Calculated properties

We ran r2SCAN on Nb5GaB2 (I4/mcm) and found that its net spin moment is 0.00 μB/atom.
When Pd₄Y₃ (No. 148) is calculated with r2SCAN, the mean atomic volume is 20.6 A^3/atom.
When freieslebenite (AgPbS₃Sb) is calculated with r2SCAN, the crystallographic density D_x is 5.96 g cm⁻³, the energy relative to competing phases is 6 meV atom⁻¹ and the cohesive energy E_c is 3.24 eV atom⁻¹. In the lab, it shows a density of 6.2 g/cm³ (freieslebenite, monoclinic).
We ran Boltzmann equation in PBEsol on cotunnite-type titanium dioxide (temperature: 300) and found that its mean κ_L at 300 K (BTE, PBEsol) is 5.94 W m-1 K-1, its PBEsol Boltzmann-transport lattice thermal conductivity κ_l along the lowest-κ direction at 300 K is 4.72 W m-1 K-1, its PBEsol-BTE phonon thermal conductivity anisotropy factor (maximum/minimum) at T = 300 K is 1.43, its PBEsol-BTE average phonon linewidth normalized by frequency at 300 K is 3.40 % and its relative contribution of phonon coherences to the lattice thermal conductivity at 300 K (BTE, PBEsol) is 15.00 %. When TiO2 (tetragonal) is measured, the thermal conductivity is 8 W/(m K).
We ran HSE06 on C₂K₂Pd (No. 164) (temperature: 300) and found that its κ_ph at 300 K along the most thermally conductive direction, from the BTE at the HSE06 level is 13.29 W m-1 K-1, its Tr(κ_L)/3 of the isotope-pure crystal at 300 K from the phonon Boltzmann equation with HSE06 is 5.72 W m-1 K-1, its fractional four-phonon scattering rate Γ_4/Γ_tot of heat-carrying phonons at 300 K from the HSE06 Boltzmann transport equation (BTE) is 19.0 %, its phonon mean-free-path at a normalised accumulated thermal conductivity of 0.5 at 300 K (Peierls–Boltzmann equation, HSE06) is 16.6 nm, its phonon thermal conductivity along a at 300 K from the BTE with HSE06 force constants is 1.80 W m-1 K-1 and its lattice thermal conductivity along the b axis at 300 K from the Boltzmann transport equation with HSE06 is 1.80 W m-1 K-1.
We ran r2SCAN on Ga₁₁NO₁₅ (No. 1) and found that its mean atomic volume is 10.3 A^3/atom.
We ran r²SCAN+rVV10 on Al₄Sb₂SeSn (No. 121) and found that its lattice thermal conductivity along the most conductive direction at 300 K (BTE, r2SCAN) is 21.36 W m-1 K-1.
We ran AMSET (on r²SCAN's bands) on HfGe2O6 (C2/c) and found that its electron mobility in the photodiode is 46.6 cm² V⁻¹ s⁻¹ and its μ_p in the photodiode is 2.9 cm² V⁻¹ s⁻¹.
When gamma-TiCu (P4/nmm) is calculated with phonons alone in r²SCAN, at 300 K, the electronic mean free path ℓ at T = 300 K from r²SCAN, with any spin–orbit coupling correction included is 6.3 nm and the r2SCAN electron-phonon resistivity at 300 K, SOC-corrected where applicable is 18.57 μΩ-cm.
We ran r2SCAN on B₆Co₂Lu₅ (No. 166) and found that its net spin moment is 0.00 μB/atom.
We ran HSE06 on Bi₃MoO₇ (No. 5) and found that its mean atomic volume is 14.8 A^3/atom.
We ran HSE06 on Nd2O3 (P-3m1) (remark: 4f levels left out) and found that its theoretical bandgap energy is 5.26 eV. In the lab, Nd2O3 (P-3m1) shows a band gap of 4.7 eV.
When Nd4AsTe3 (Cmmm) is calculated with r²SCAN+rVV10, the second-highest principal plasma energy divided by the highest is 0.94, the total solar absorptance of a smooth, flat surface is 56 %, the Q_LSP (−ε′/ε″) at 800 nm is 0.68, the R(800 nm) is 52 % and the ΔR between polarizations at 800 nm is 21 points.
We ran r2SCAN on the (310) surface plane of luzonite Ga₀.₇₅Al₀.₂₅As and found that its specific surface energy is 0.94 J/m².
We ran r2SCAN on the (012) surface of SrAu3In3 (Pmmn) and found that its work function Φ is 4.03 eV.
When chalcopyrite BeSiAs2 (I-42d) (gap: own, wavelength: 532, pitch: 239, height: 266) is calculated with r²SCAN+rVV10, with independent particles, the film n at 532 nm is 3.66 and the optical constant k of the film at 532 nm is 0.00.
We ran r²SCAN+rVV10 on moganite (silica) (No. 15) and found that its crystallographic density D_x is 2.74 g cm⁻³, its energy relative to competing phases is -454 meV atom⁻¹ and its cohesive energy E_c is 6.53 eV atom⁻¹. Measurements on SiO2 (amorphous, fused quartz glass) find a density of 2.2 g/cm³ (293 K). Measurements on SiO2 (phase not stated) find a cohesive energy of 424 kcal/mol, or 6.13 eV per atom.
When CaGe₂N₂Sr₂ (No. 11) is calculated with r2SCAN, the net spin moment is 0.00 μB/atom.
We ran r²SCAN+rVV10 on the (0001) surface plane of In₃Pt₂ (No. 164) and found that its work function Φ is 4.19 eV.
We ran phonons alone in r²SCAN, at 300 K on SSc₆Te₂ (No. 14) and found that its r2SCAN electron mean free path at 300 K is 2.1 nm.
When the (190) surface plane of N₃Ti₄Zn (No. 63) is calculated with r2SCAN, the specific surface energy is 1.65 J/m².
We ran r2SCAN on bixbyite In2O3 (Ia-3) (remark: without LO-TO splitting) and found that its highest optical phonon frequency at Γ is 620 cm⁻¹. In experiments on it, the highest zone-centre phonon is 636 cm⁻¹ (at 10 K, by Raman spectroscopy, on a single crystal).
We ran HSE06 on KLa₅Te₈ (No. 82) and found that its theoretical minimum direct band gap is 1.84 eV, its crystallographic density D_x is 6.31 g cm⁻³ and its energy relative to competing phases is 9 meV atom⁻¹.
We ran r²SCAN+rVV10 on ordered Hg₀.₂₅Cd₀.₇₅Te (No. 215) and found that its lattice thermal conductivity along the most conductive direction at 300 K (BTE, r2SCAN) is 1.25 W m-1 K-1.